{"compound": "Mg2ZnO3", "space_group": "No. 139", "system": "-0.8% uniaxial strain along [001]", "method": "HSEsol", "calculated band gap [eV]": 4.24}
{"compound": "CaCuAl4Ge2", "space_group": "No. 166", "method": "PBEsol", "V/N [Å3/atom]": 19.0}
{"compound": "Co2Zn2Si", "space_group": "No. 164", "method": "HISS", "V/N [Å3/atom]": 12.5}
{"compound": "Sr2Sb2O2S3", "space_group": "C2/m", "method": "MACE-MPA-0 (machine-learned potential)", "remark": "without LO-TO splitting", "highest optical phonon frequency at Γ [cm-1]": 612}
{"compound": "rhombohedral graphite (C)", "space_group": "R-3m", "system": "at 1.5 GPa", "method": "rev-vdW-DF2", "remark": "doubtful: the k-mesh, or the interpolation on it, may be too coarse; without LO-TO splitting", "highest optical phonon frequency at Γ [cm-1]": 1564, "observed": "C (diamond, Fd-3m) at ambient pressure: highest zone-centre phonon 1332.3 cm⁻¹ (Raman)"}
{"compound": "TiAl", "space_group": "No. 221", "system": "on the lattice of FeAl", "method": "HSE06", "calculated band gap [eV]": 0.00, "observed": "unstrained TiAl (P4/mmm): band gap 0 eV (metallic, no gap)"}
{"compound": "InAl2GaAsP3", "space_group": "Pm", "method": "MVS", "calculated minimum direct energy gap [eV]": 1.996}
{"compound": "BaSiSe3", "space_group": "C2/m", "method": "PBEsol", "arithmetic mean of the Voigt and Reuss shear moduli [GPa]": 11.36, "polycrystalline Young's modulus (Hill) [GPa]": 30.20, "Poisson's ratio (Hill)": 0.329, "polycrystalline longitudinal sound velocity [km s⁻¹]": 3.044, "polycrystalline shear wave velocity [km s⁻¹]": 1.537}